DFT results

According to r²SCAN, Ag16Cd7RuSi8O32 [P1] (remark: the magnetic order is undecided) has a magnetic moment of 0.03 μ_B/atom.
At the the study of adsorption in HSE06+D4 (starting from r²SCAN's structures) level, a (001)-oriented surface of LaNi$_{5}$Zn$_{7}$ [Imm2] shows a HSE06-D4 adsorption energy of COOH of -1.71 eV, a COOH adsorption energy minus HCOO adsorption energy using HSE06 with Grimme's D4 dispersion correction of 1.32 eV and a HSE06-D4 adsorption energy of HCOO of -3.03 eV.
According to r²SCAN, the (111) facet of DyPd2Sn [#225] has a workfunction of 4.50 eV.
According to r²SCAN+U, Ni$_{2}$V$_{2}$O$_{7}$ [C2/m] has a magnetic moment of 0.00 μ_B/atom.
According to r²SCAN, Ca$_{2}$Cu$_{7}$Al$_{3}$ [P2/m] has a ρ of 5.34 g/cm³, a signed distance to the hull of all other phases (positive above) of 5 meV atom⁻¹, a cohesive energy per atom of 3.77 eV atom⁻¹ and a density of states at the Fermi energy of 0.45 per eV per atom.
According to RPA on RPBE's orbitals, for r²SCAN's lowest face, TcCuAl2 [P4/mmm] has a surface energy γ (RPA) of 1.91 J/m².
At the r²SCAN+rVV10 level, ordered CdTe$_{0.2}$Se$_{0.8}$ [I$\bar{4}$] shows a ρ of 5.65 g/cm³, a signed distance to the hull of all other phases (positive above) of 5 meV atom⁻¹ and a cohesive energy per atom of 2.68 eV atom⁻¹.
According to r²SCAN+D4, ZrMo$_{7}$S$_{16}$ [Cm] has a ρ of 4.78 g/cm³ and a signed distance to the hull of all other phases (positive above) of 66 meV atom⁻¹.
At the r²SCAN level, a (30$\bar{1}$)-oriented surface of ordered ZnSiSb$_{1.9375}$As$_{0.0625}$ [C2] (remark: may be polar) shows a surface energy per unit area of 0.65 J/m².
According to r²SCAN, Rh6ZnIn5 [Cmmm] has a B$_{0}$ of 175 GPa.
According to r²SCAN, Pr2Zn3Ge6 [Cmcm] has a ρ of 6.92 g/cm³, a signed distance to the hull of all other phases (positive above) of 4 meV atom⁻¹ and a density of states at the Fermi energy of 0.20 per eV per atom.
According to r²SCAN+U ΔSCF, BaSiN$_{2}$ [Cmce] has a Stokes shift ΔS for Ce³⁺ ions of 0.73 eV.
Experiment gives TiS2 (P-3m1) a density of 3.28 g/cm³ and a cohesive energy of 4.94 eV per atom (heats of formation). At the r²SCAN+rVV10 level, 1T-TiS2 [P-3m1] shows a ρ of 3.22 g/cm³, a signed distance to the hull of all other phases (positive above) of -28 meV atom⁻¹ and a cohesive energy per atom of 5.19 eV atom⁻¹.
At the PBEsol against the same mixture relaxed again level, Zr$_{3}$Si [P4$_{2}$/n] (compare: mixture) shows a formation energy with respect to competing phases (PBEsol) of 20 meV atom⁻¹.
At the r²SCAN level, Ba$_{2}$CdAs$_{2}$ [Cmc2$_{1}$] shows a ρ of 5.42 g/cm³, a signed distance to the hull of all other phases (positive above) of -69 meV atom⁻¹ and a cohesive energy per atom of 3.33 eV atom⁻¹.
According to r²SCAN+U, a neutral Ni monovacancy (VNi) in NiGeO$_{3}$ [R$\bar{3}$] has a total magnetic moment difference (cell with one vacancy minus perfect cell) of 0.00 Bohr magnetons.
According to r²SCAN, Fe at an interstitial site ($\mathrm{Fe_{i}}$) in V$_{3}$SiC$_{2}$ [P6$_{3}$/mmc] (remark: with the framework broken) has a binding energy E$_{b}$ of one inserted Fe atom of -1.21 eV.
According to the study of doping limits (r²SCAN, against HSE06's band edges), SrGeO$_{3}$ [P$\bar{1}$] has an n-type doping limit (E$_{CBM}$ − E$_{F}$) of 0.61 eV and an E$_{pin}$(p-type) − E$_{VBM}$ of 1.22 eV.
In experiments on AlF3 (R-3c), the cohesive energy is 5.35 eV per atom (heats of formation). In experiments on AlF3 (trigonal, R-3c), the density is 3.1 g/cm³. According to r²SCAN, cubic AlF$_{3}$ has a ρ of 3.00 g/cm³, a signed distance to the hull of all other phases (positive above) of 10 meV atom⁻¹ and a cohesive energy per atom of 5.42 eV atom⁻¹.
At the r²SCAN+rVV10 level, a (001)-oriented surface of Ag$_{2}$HgGeSe$_{4}$ [I$\bar{4}$2m] shows a surface energy per unit area of 0.34 J/m².
At the r²SCAN+D4 level, As$_{2}$Te$_{2}$S [R$\bar{3}$m] shows a magnetic moment of 0.00 μ_B/atom.
Measurements on BaAl2O4 (P63) find an optical gap of 6.5 eV (roughly, at 10 K, by ultraviolet excitation spectroscopy, on a powder). At the HSE level, BaAl$_{2}$O$_{4}$ [P2$_{1}$/c] shows a theoretical E$_{g}$ of 6.03 eV.
At the r²SCAN+rVV10 level, AgHg3Cd8Se12 [P1] shows a B$_{0}$ of 54 GPa.
According to Boltzmann equation in r²SCAN+rVV10, Y$_{2}$Te$_{3}$ [Fddd] (temperature: 300) has a r2SCAN BTE lattice thermal conductivity at room temperature, averaged over x, y and z of 2.89 W/m-K, a lattice contribution to the thermal conductivity along the least conducting axis at room temperature, calculated by solving the BTE with the r²SCAN functional of 2.75 W/m-K, a κ$_{L}$ anisotropy (max/min) at room temperature from the r²SCAN phonon BTE of 1.13, an average phonon linewidth-to-frequency ratio at room temperature from the Boltzmann transport equation with r2SCAN of 0.99 % and a proportion of κ$_{L}$ due to wave-like phonon tunnelling at room temperature (Boltzmann equation, r2SCAN) of 6.12 %.
At the r²SCAN level, Y$_{4}$Mg$_{3}$Rh$_{2}$ [P2/m] shows a B$_{0}$ of 51 GPa.
At the RPBE level, a (111)-oriented surface of La$_{3}$Tl [Pm$\bar{3}$m] shows an E$_{ads}$(N) from RPBE of -2.16 eV.
At the OFR2 level, CaAgZn [C2/m] shows a theoretical E$_{g}$ of 0.00 eV.
According to r²SCAN, TcFe$_{4}$ [Fmmm] has a V/N of 12.4 Å^3/atom.
At the r²SCAN+rVV10 level, a (11$\bar{1}$)-oriented surface of ScTeSe$_{4}$ [C2/m] shows a workfunction of 5.58 eV.
At the r²SCAN+U+rVV10 level, a (122)-oriented surface of Pb$_{5}$Ti$_{5}$O$_{14}$ [P1] (remark: perhaps lowered by a distortion) shows a surface energy per unit area of 1.07 J/m².
According to r²SCAN, a (100)-oriented surface of K$_{7}$Al$_{2}$Sb$_{5}$ [P2$_{1}$/m] has a non-dissociative CH$_{4}$ adsorption energy with the r2SCAN functional of -0.11 eV.
According to r²SCAN, ZnAlON [Pca2$_{1}$] has a ρ of 4.61 g/cm³, a signed distance to the hull of all other phases (positive above) of 9 meV atom⁻¹ and a cohesive energy per atom of 4.86 eV atom⁻¹.